DFT results

[HSE06] CaTiIr2Ge (I-4m2), neutral Ir vacancy, 25-atom cell, from the pure elements (remark: doubtful: it includes the strain energy of another functional's geometry): formation energy = 2.61 eV
[HISS+SOC] In2GaAl2As5 (Imm2), (010) surface, 8.3 Å film: ionisation energy = 5.71 eV
[r²SCAN] M'-type LuTaO4: mass density = 9.718 g/cm³, average nearest-neighbor distance = 1.972 angstrom, a-axis lattice constant = 5.068 angstrom, b-axis lattice constant = 5.423 angstrom, lattice constant c = 5.252 angstrom, interaxial angle β in the conventional cell = 96.15 degrees [expt.: a = 5.237, b = 5.424, c = 5.058 Å (M'-type fergusonite, P2/a, ceramic, P2/a setting, powder XRD, on the paper's own axes); LuTaO4 (phase not stated): density 9.75 g/cm³]
[PBEsol+DMFT] Ti2Ta2Zn (Fmmm), (001) surface plane, 11.0 Å slab: max. long-lived d moment (PM state) = 0.262 μB, max. d-shell μ_inst = 1.659 μB, quasiparticle mass enhancement 1/Z = 1.166
[HSE06] MnHfF6 (Fm-3m), yttrium substitutional on hafnium, 1/4 substitution (remark: doubtful: the cell's symmetry or starting geometry may have kept it from a lower structure): theoretical energy gap between occupied and unoccupied states = 0.000 eV
[r2SCAN+rVV10] TaW3S2Se6 (Pm): N(E) within ~0.4 eV of EF = 0.242 states/eV per atom
[DD-r2SCANH] ordered Cs0.5Rb0.5CdSb (P-3m1): theoretical max. energy gap near EF = 0.746 eV, theoretical energy gap between occupied and unoccupied states = 0.746 eV
[HSE03] MgFe4Rh5 (P4/mmm), (110) surface plane, 6.3 Å slab: theoretical E_gap = 0.00 eV
[HSE06] V5Sb4 (I4/m), tungsten substitutional on vanadium (12-fold site), 1/15 substitution (remark: doubtful: it includes the strain energy of another functional's geometry): energy of substitution = 0.34 eV
[SevenNet-0 (machine-learned potential)] Cu3InSe4 (I-42m), (100) surface plane, 11.2 Å slab: surface formation energy = 0.53 J/m^2
[HSE06] Zn2OSe (I-42d), (110) surface, 3.6 Å film: ionisation energy = 6.93 eV
[SOGGA] LaScGa6 (P4/mmm), neutral missing scandium atom, supercell size: 32 atoms: N(E) within ~0.4 eV of EF = 0.476 states/eV per atom
[HSE06] SnSTe (C2), neutral oxygen interstitial, supercell size: 36 atoms: theoretical max. energy gap near EF = 1.838 eV, theoretical energy gap between occupied and unoccupied states = 1.838 eV
[HSE06] ordered Hf0.5Zr1.5Ni2GaSb (C2): E_f = -0.83 eV per atom
[r²SCAN] SrLaAgS2Te (Cmcm), bismuth substitutional on tellurium, dopant: Bi, 25%: a-axis lattice constant = 4.172 angstrom, b-axis lattice constant = 14.70 angstrom, lattice constant c = 11.66 angstrom, mean dopant–neighbour distance over the 2 closest atoms = 2.770 angstrom, relative change in mean atomic volume = 1.254 %
[r²SCAN] Ba2SrCa (F-43m), (110) surface, 6.6 Å film: average nearest-neighbor distance = 3.905 angstrom, film thickness measured between the outermost atomic centers = 3.596 angstrom, separation of the closest pair of atoms = 3.813 angstrom